According to DFT-HSE06, NaAlTe2 (I-42d) has a theoretical smallest valence-to-conduction band gap at the same k-point of 3.110 eV and an orientationally averaged effective hole mass (harmonic average) of 0.493 m_0.
At the HSE12s level, strontium aluminum telluride (Sr2Al2Te5) (No. 164) (on the lattice of Ca2Al2Te5) shows a theoretical smallest valence-to-conduction band gap at the same k-point of 1.044 eV.
At the MACE-MPA-0 (machine-learned potential) level, Pb3SnCd2Te6 (P-3m1) (P-3m1 order with 0% unlike pairs) shows a relative energy E_rel (reference: P3m1 ordering) of -0.523 meV per atom.
According to DFT-r2SCAN, CsIF6 (cesium hexafluoroiodate(V)) (No. 148) has a median energy of optical transitions of 8.657 eV.
According to PBEsol+DMFT, iron zinc gallium nitride (Fe4ZnGaN2) (No. 187) has a maximum PM-phase persistent d-shell moment of 1.282 μB, an instantaneous d-shell moment (maximum over sites) of 2.146 μB and an effective mass enhancement of 2.523.
At the r2SCAN+D3(BJ)-ATM level, KLaZrTiO6 (F-43m) shows a volume per atom of 12.9 A^3/atom.
According to DFT-r2SCAN, ordered PdSe0.875S0.125 (No. 1) (at 1.5 GPa) has a longest Pd–X distance (X = first-shell neighbor) of 2.479 Å and a relative volume change of -1.365 %.
According to vdW-DF3-opt1, Hg4Zn4Se7Te (P3m1) (remark: doubtful: it includes the strain energy of another functional's geometry) has an E_form of -0.34 eV/atom.
At the SevenNet-l3i5 (machine-learned potential) level, Co4AuSn5 intermetallic (No. 123) shows a minimum optical phonon frequency ω_min at the Γ point (imaginary modes negative) of -38.11 cm⁻¹.
According to DFT-PBEsol, Cr5Al intermetallic (No. 12) (remark: without LO-TO splitting) has a highest phonon wavenumber at q = 0 (without LO–TO splitting) of 414 cm⁻¹.
At the PBEsol+SOC level, Rb4IrS4 (C2/m) (on the lattice of Cs4IrS4) shows a theoretical energy band gap of 0.00 eV.
At the Stillinger-Weber (force field) level, CdHgSTe (P3m1) (+1% biaxial strain in the (11-20) plane) shows an elastic strain energy of 1.510 meV per atom and an avg. in-plane stress (+ = tension) of 0.827 GPa.
At the DFT-HSE06 level, VWMoPd intermetallic (No. 107) shows an average DOS within approximately ±0.4 eV of the Fermi level of 0.511 states/eV per atom.
At the DFT-PBEsol level, lithium manganese oxide (Li7Mn5O12) (No. 10) (-3% biaxial strain in the (100) plane) shows a longest Mn–X distance (X = first-shell neighbor) of 1.952 Å and an out-of-plane strain ε⊥ for the (100) orientation of 1.632 %.
According to DFT-HSE06, Ti8AsP3Sb4 (No. 139) has a minimum optical phonon frequency ω_min at the Γ point (imaginary modes negative) of -89.07 cm⁻¹.
According to MACE-MPA-0 (machine-learned potential), Ce4IrSeS2 (No. 10) has an E_form of -1.60 eV/atom.
According to PET-OMat-S (machine-learned potential), wurtzite indium mononitride (remark: without LO-TO splitting) has a highest phonon wavenumber at q = 0 (without LO–TO splitting) of 536 cm⁻¹. In the lab, InN (F-43m) shows a highest zone-centre phonon of 457 cm⁻¹ (film, Raman scattering).
At the AM05 level, ordered K0.2Na0.8I (No. 71) shows a volume per atom of 36.7 A^3/atom.
At the WC level, SrCaGe4O10 (No. 1) shows a theoretical energy band gap of 2.43 eV.
At the SevenNet-0 (machine-learned potential) level, cesium thallium arsenide (Cs2TlAs) (No. 38) (remark: doubtful: it relaxed to a cell whose proportions differ from the given one's by over 8%) shows a volume per atom of 45.2 A^3/atom.
According to DFT-r2SCAN, Fe5Pt4Ni intermetallic (No. 123) has a speed of sound (shear waves, polycrystal) of 2.508 km s⁻¹ and a ΘD (elastic) of 352.0 K.
At the DFT-HSE06 level, Mg4WTe3O16 (No. 5) (-1% biaxial strain in the (001) plane) shows a theoretical energy band gap of 4.30 eV.
At the DFT-PBEsol level, La3ScPt4 intermetallic (No. 123) (on the lattice of Ca3ScPt4) shows a C44 of 33.40 GPa, a νH of 0.420, a longitudinal wave speed cL in a polycrystal of 3.895 km s⁻¹, a speed of sound (shear waves, polycrystal) of 1.449 km s⁻¹ and a ΘD (elastic) of 182.0 K.
According to DFT-r2SCAN, Ta5Fe intermetallic (No. 123) has a cell length a of 3.205 Å, a unit-cell edge length c of 9.872 Å, a ρ of 15.72 g/cm^3 and a mean nearest-neighbor separation of 2.775 Å.
According to DFT-PBEsol, ZnSiN2 (zinc silicon nitride) (No. 160) has a bulk modulus of 185 GPa.
According to TASK, Hf3Pt2NiSi3 (Imm2) has an average electron effective mass of 0.90 m_0.
According to GFN1-xTB (tight binding), zirconium sulfide (Zr3S) (No. 182) has a volume per atom of 29.2 A^3/atom.
According to rev-vdW-DF2, B1 lithium chloride has a theoretical energy band gap of 6.31 eV. In experiments on LiCl (Fm-3m), the band gap is 9.4 eV.
According to DFT-HSE06, barium indium oxide (Ba3In2O6) (No. 139) (-0.8% biaxial strain in the (001) plane) has a theoretical smallest valence-to-conduction band gap at the same k-point of 2.928 eV and a median energy of optical transitions of 9.379 eV.
According to DFT-HSE06, CdZn3O4 (P-4m2) (-2.25% biaxial strain in the (001) plane) has a theoretical smallest valence-to-conduction band gap at the same k-point of 1.773 eV, a median energy of optical transitions of 9.352 eV, an elastic strain energy of 4.207 meV per atom and an avg. in-plane stress (+ = tension) of -2.255 GPa. Measurements on CdZn3O4 (alloy, P63mc) find a band gap of 2.46 eV (film, near-band-edge luminescence).
According to r2SCAN+D3(BJ), C2H6N10S2 (No. 2) has a theoretical smallest valence-to-conduction band gap at the same k-point of 2.555 eV.
At the MACE-MPA-0 (machine-learned potential) level, NiAg8 intermetallic (No. 139) shows a C44 of 46.02 GPa, a νH of 0.352, a longitudinal wave speed cL in a polycrystal of 3.588 km s⁻¹, a speed of sound (shear waves, polycrystal) of 1.716 km s⁻¹ and a ΘD (elastic) of 222.5 K.